DFT results

When VNb2 (I4/mmm) (on the lattice of VW2) is calculated with r²SCAN (remark: doubtful), the intraband plasma frequency ω<sub>p</sub> (E ∥ c) is 7.534 eV.
When CaLa2InN (P4/mmm) is calculated with r²SCAN (remark: doubtful), the intraband plasma frequency ω<sub>p</sub> (E ∥ c) is 1.579 eV.
We ran PBEsol on VMoN (P4/nmm) (on the lattice of TaMoN) (remark: doubtful) and found that its intraband plasma frequency ω<sub>p</sub> (E ∥ c) is 3.052 eV and its c-axis resistivity scaling figure of merit (ρ<sub>0λ</sub>) is 16.69 10⁻¹⁶ Ω m².
We ran r²SCAN on rhombohedral Cu1 Ir1 Sr1 Zn1 (R3m) (remark: doubtful) and found that its intraband plasma frequency ω<sub>p</sub> (E ∥ c) is 2.518 eV and its c-axis resistivity scaling figure of merit (ρ<sub>0λ</sub>) is 44.38 10⁻¹⁶ Ω m².
We ran PBEsol on tetragonal Pt1 Rh1 W1 (I4mm) (remark: doubtful) and found that its intraband plasma frequency ω<sub>p</sub> (E ∥ c) is 3.502 eV.
When tetragonal Au2 In1 Ni1 (P4/mmm) (lattice parameters set to PdAu<sub>2</sub>In values) is calculated with r²SCAN, the intraband plasma frequency ω<sub>p</sub> (E ∥ c) is 5.197 eV, the orientation-averaged ρλ product is 10.85 10⁻¹⁶ Ω m², the (ρλ)_ab is 10.20 10⁻¹⁶ Ω m² and the c-axis resistivity scaling figure of merit (ρ<sub>0λ</sub>) is 12.44 10⁻¹⁶ Ω m².
When WC-type NbN (P-6m2) is calculated with PBEsol (remark: doubtful), the intraband plasma frequency ω<sub>p</sub> (E ∥ c) is 1.471 eV. In the lab, NbN (Fm-3m) shows a plasma energy of 8.89 eV (film, Drude-Lorentz fit to a published dielectric function).
When rhombohedral Al3 Co1 Ta2 (R-3m) (pressure: 2.5 GPa) is calculated with r²SCAN (remark: doubtful), the intraband plasma frequency ω<sub>p</sub> (E ∥ c) is 3.620 eV.
We ran r²SCAN on tetragonal Ga1 Hf2 Sb3 (P-4m2) (remark: doubtful) and found that its intraband plasma frequency ω<sub>p</sub> (E ∥ c) is 2.109 eV and its c-axis resistivity scaling figure of merit (ρ<sub>0λ</sub>) is 76.14 10⁻¹⁶ Ω m².
We ran PBEsol on tetragonal Cu1 Nb1 Ru2 W2 (P4mm) (remark: doubtful) and found that its intraband plasma frequency ω<sub>p</sub> (E ∥ c) is 4.659 eV and its c-axis resistivity scaling figure of merit (ρ<sub>0λ</sub>) is 14.26 10⁻¹⁶ Ω m².
When rhombohedral C1 Hf2 Mg1 (R3m) is calculated with PBEsol, the intraband plasma frequency ω<sub>p</sub> (E ∥ c) is 2.505 eV, the orientation-averaged ρλ product is 15.38 10⁻¹⁶ Ω m², the (ρλ)_ab is 12.95 10⁻¹⁶ Ω m², the c-axis resistivity scaling figure of merit (ρ<sub>0λ</sub>) is 24.57 10⁻¹⁶ Ω m², the energy relative to the P63/mmc phase is 4.42 meV atom⁻¹ and the Poisson's ratio (Hill) is 0.355.
We ran r²SCAN on rhombohedral Ge1 Ir1 Sr2 (R3m) (remark: doubtful) and found that its intraband plasma frequency ω<sub>p</sub> (E ∥ c) is 2.172 eV and its c-axis resistivity scaling figure of merit (ρ<sub>0λ</sub>) is 48.81 10⁻¹⁶ Ω m².
When tetragonal Cd1 Hf1 Ru2 (P4/mmm) is calculated with r²SCAN, the intraband plasma frequency ω<sub>p</sub> (E ∥ c) is 5.059 eV, the orientation-averaged ρλ product is 10.61 10⁻¹⁶ Ω m², the (ρλ)_ab is 10.63 10⁻¹⁶ Ω m² and the c-axis resistivity scaling figure of merit (ρ<sub>0λ</sub>) is 10.56 10⁻¹⁶ Ω m².
When hexagonal As2 Ba2 Ni1 Zn1 (P-6m2) is calculated with r²SCAN (remark: doubtful), the intraband plasma frequency ω<sub>p</sub> (E ∥ c) is 1.561 eV.
When Ti3Sn (I4/mmm) is calculated with r²SCAN (remark: doubtful), the intraband plasma frequency ω<sub>p</sub> (E ∥ c) is 2.930 eV and the c-axis resistivity scaling figure of merit (ρ<sub>0λ</sub>) is 13.47 10⁻¹⁶ Ω m².
We ran r²SCAN on tetragonal Li1 O2 Sr1 (P4/mmm) (lattice parameters set to SrAgO<sub>2</sub> values) (remark: doubtful) and found that its intraband plasma frequency ω<sub>p</sub> (E ∥ c) is 1.098 eV and its c-axis resistivity scaling figure of merit (ρ<sub>0λ</sub>) is 56.46 10⁻¹⁶ Ω m².
We ran PBEsol on Si3C (P-4m2) (+1.6% biaxial strain in the (001) plane) (remark: doubtful) and found that its intraband plasma frequency ω<sub>p</sub> (E ∥ c) is 1.267 eV.
We ran PBEsol on tetragonal Ta1 Zn2 (I4/mmm) and found that its intraband plasma frequency ω<sub>p</sub> (E ∥ c) is 3.300 eV, its orientation-averaged ρλ product is 13.59 10⁻¹⁶ Ω m², its (ρλ)_ab is 10.60 10⁻¹⁶ Ω m², its c-axis resistivity scaling figure of merit (ρ<sub>0λ</sub>) is 31.18 10⁻¹⁶ Ω m², its Poisson's ratio (Hill) is 0.291 and its speed of sound (longitudinal, polycrystalline) is 4.556 km/s.
We ran r²SCAN on hexagonal Cu1 In1 La2 Si2 (P-6m2) (lattice parameters set to La<sub>2</sub>AgCuSi<sub>2</sub> values) (remark: doubtful) and found that its intraband plasma frequency ω<sub>p</sub> (E ∥ c) is 2.047 eV and its c-axis resistivity scaling figure of merit (ρ<sub>0λ</sub>) is 26.88 10⁻¹⁶ Ω m².